When γ-H₄NBr (P4/nmm) is calculated with HSE06+D3, the volume is 11.2 A^3/atom. In experiments on it, the volume is 11.70 Å³/atom (diffraction).
We ran r2SCAN+D3(BJ) on Hf₃S₂ (hafnium sulfide) (I4/mmm) and found that its volume is 18.4 A^3/atom.
When AgCuTi₄Zr₂N₂ (I4/mmm) is calculated with HSE, the volume is 14.9 A^3/atom.
When ordered Zn₀.₅Cd₀.₂₅Hg₀.₂₅S₀.₇₅Se₀.₂₅ (Pm) is calculated with r²SCAN, the volume is 23.2 A^3/atom.